{"compound": "cubic Na4Br3Cl", "space_group": "Pm-3m", "method": "SCAN", "volume [Å³/atom]": 24.6}
{"compound": "rhombohedral NiCo2RuSi8", "space_group": "R3m", "method": "GFN1-xTB (tight binding)", "volume [Å³/atom]": 14.6}
{"compound": "1T-palladium ditelluride", "system": "(0001) in-plane biaxial strain of +2%", "method": "PBE", "strain normal to the (0001) plane [%]": -2.190}
{"compound": "cubic Laves phase Fe2Lu", "system": "spins antiparallel between neighbouring (001) planes", "method": "PBE", "net magnetic moment [μB/atom]": 0.00, "measured": "Fe2Lu (Fd-3m): saturation moment per atom 0.967 μB"}
{"compound": "rhombohedral Zn3Be2S4Se", "space_group": "R3m", "method": "PBEsol", "elastic Debye temperature [K]": 402.8}
{"compound": "monoclinic ZnSnSeTe", "space_group": "Pm", "system": "(001) in-plane biaxial strain of -3%", "method": "PBEsol", "energy relative to the unstrained cell [meV/atom]": 9.908, "mean in-plane stress, positive in tension [GPa]": -0.542}
{"compound": "monoclinic Ga2AlInAs4", "space_group": "Cm", "method": "PBE", "calculated smallest direct gap [eV]": 0.178}
{"compound": "rhombohedral Sc4YN5", "space_group": "R-3m", "system": "uniaxial strain ε = -0.5% along [0001]", "method": "PBEsol", "energy relative to the unstrained cell [meV/atom]": 0.381, "uniaxial stress, positive in tension [GPa]": -1.889}
{"compound": "tetragonal La2Ag2Si3O10", "space_group": "I4/mmm", "method": "LDA", "calculated band gap [eV]": 0.88}
{"compound": "tetragonal AlIn2As3", "space_group": "I-4m2", "system": "(110) in-plane biaxial strain of -2.4%", "method": "PBE", "volume [Å³/atom]": 26.7}
{"compound": "C15 Pt2Na", "method": "CHGNet 0.3.0 (machine-learned potential)", "lowest optical phonon at the zone centre (negative if imaginary) [cm⁻¹]": 56.92}
{"compound": "cubic platinum(IV) sulfide", "space_group": "Pa-3", "method": "r²SCAN+D3(BJ)", "volume [Å³/atom]": 16.6, "measured": "PtS2 (P-3m1): volume 18.26 Å³/atom (diffraction)"}
{"compound": "GeSb2SeTe3", "system": "two-dimensional crystal", "method": "PW91", "remark": "doubtful", "ionization energy [eV]": 4.98}
{"compound": "cubic AuPdMgLi", "space_group": "F-43m", "method": "r2SCAN", "volume [Å³/atom]": 16.0}
{"compound": "hcp copper", "system": "(0001) in-plane biaxial strain of -0.8%", "method": "PBEsol", "strain normal to the (0001) plane [%]": 0.569}
{"compound": "trigonal magnesium germanium nitride", "space_group": "P3m1", "method": "GW (G0W0 from PBE)", "calculated band gap [eV]": 1.00, "measured": "MgGeN2 (Pna21): band gap 4.28 eV (film, optical transmittance)"}
{"compound": "monoclinic Ir2Cr4O9F2", "space_group": "C2/m", "method": "PBE+U", "largest spin moment on one atom [μB]": 2.850}
{"compound": "Li2NiCo3O8", "space_group": "R3m", "system": "at 6 GPa", "method": "PBE", "density of states within about 0.4 eV of the Fermi level [states/eV per atom]": 0.560, "spin polarisation near the Fermi level [%]": 19.36, "largest spin moment on one atom [μB]": 1.500}
{"compound": "cubic Zr2Sc2O7", "space_group": "Fd-3m", "method": "SevenNet-0 (machine-learned potential)", "remark": "without LO-TO splitting", "highest zone-center phonon frequency [cm-1]": 789}
{"compound": "tetragonal ScRbF4", "space_group": "P4/mbm", "method": "LDA", "remark": "doubtful", "mean electron effective mass [m_e]": 2.61}
{"compound": "Sn2Se3Te", "system": "two-dimensional crystal, in the unit cell of W2Se3Te", "method": "PBE", "mean distance to the nearest neighbour [Å]": 2.692, "height between the outermost atoms [Å]": 5.215, "mean distance from the Sn site to its 6 nearest neighbours [Å]": 3.045}
{"compound": "ilmenite-type magnesium metatitanate", "method": "PBEsol", "calculated band gap [eV]": 3.59, "measured": "band gap 3.7 eV (geikielite)"}
{"compound": "hexagonal NbV2N3", "space_group": "P-6m2", "system": "in the unit cell of Ta2NbN3", "method": "PBEsol", "remark": "doubtful", "density of states within about 0.2 eV of the Fermi level [states/eV per atom]": 0.163}
{"compound": "matlockite PbFCl", "system": "(001) in-plane biaxial strain of +1.5%", "method": "SevenNet-l3i5 (machine-learned potential)", "energy relative to the unstrained cell [meV/atom]": 1.569, "mean in-plane stress, positive in tension [GPa]": 0.778}